| Crystal | Symmetry | Case | Method | Remark | Result | observed |
|---|---|---|---|---|---|---|
| rhombohedral CdCl2 | R-3m | on the r2SCAN+rVV10 structure | QSGW | - | computed band gap 6.91 eV | band gap = 6.4 eV (single crystal, near-normal-incidence reflectance) |
| TiN | - | - | LDA | - | zone-center transverse-optic mode frequency ω_TO 553 cm-1 | - |
| copper metaborate CuB2O4 | - | - | revPBE | of the electrons alone, at long wavelengths | refractive index 2.23; n_max − n_min 0.178 | refractive index = 1.75 (at 589 nm), size of the birefringence = 0.0031 (at 800 nm, 293 K, static birefringence at the 1.55 eV probe energy) |
| spinel Cr2CdS4 | Fd-3m | - | optB88-vdW | - | magnetic moment per atom 0.86 μB per atom | saturation moment per atom = 0.86 μB (spinel) |